First-principles data

formula & space group & system & method & remark & result & experiment \\
\hline
zinc-blende InP & - & - & DFT (r2SCAN) & - & G$_H$ 34.58 GPa; E$_{VRH}$ 88.83 GPa; C$_{11}$ 98.52 GPa; C$_{12}$ 53.75 GPa; C$_{44}$ 46.28 GPa & shear modulus 33 GPa, Young's modulus 89 GPa, C11 101.1 GPa, C12 57.6 GPa (cubic ZnS structure), C44 46 GPa (cubic ZnS structure) \\
BaCaPd$_4$P$_4$ & I4/mmm, No. 139 & - & DFT (r2SCAN) & - & mean atomic volume 18.1 Å^3/atom & - \\
AgNi$_2$Al & F$\bar{4}$3m, No. 216 & at 6 GPa & LAK & - & electronic DOS in a window of about ±0.2 eV centered on the Fermi energy 0.572 states/eV per atom; average electron speed at the Fermi level 5.739 10⁵ m/s & - \\
YbGeP$_2$ & P3m1, No. 156 & - & DFT (LDA) & - & electronic DOS in a window of about ±0.2 eV centered on the Fermi energy 1.136 states/eV per atom; average electron speed at the Fermi level 1.421 10⁵ m/s & - \\
VZr & Pm$\bar{3}$m, No. 221 & - & DFT (PBEsol) & not the ground state & Debye temperature Θ$_D$ from the average sound velocity 268.3 K & - \\
VS$_2$ & P$\bar{3}$m1, No. 164 & on the lattice of HfS2 & DFT (PBE) & - & electronic DOS in a window of about ±0.2 eV centered on the Fermi energy 0.935 states/eV per atom; average electron speed at the Fermi level 1.399 10⁵ m/s; spin polarization near the Fermi level 89.80 %; largest local magnetic moment (spin contribution) 1.188 μB & - \\
TiVCo$_2$Si$_2$ & Pmn2$_1$, No. 31 & -1.5% biaxial strain in the (001) plane & DFT (LDA) & - & calculated energy band gap 0.00 eV & - \\
InGa$_3$Al$_2$N$_6$ & P$\bar{4}$m2, No. 115 & -1.5% biaxial strain in the (001) plane & HSE06@PBE & - & calculated direct band gap 2.504 eV & - \\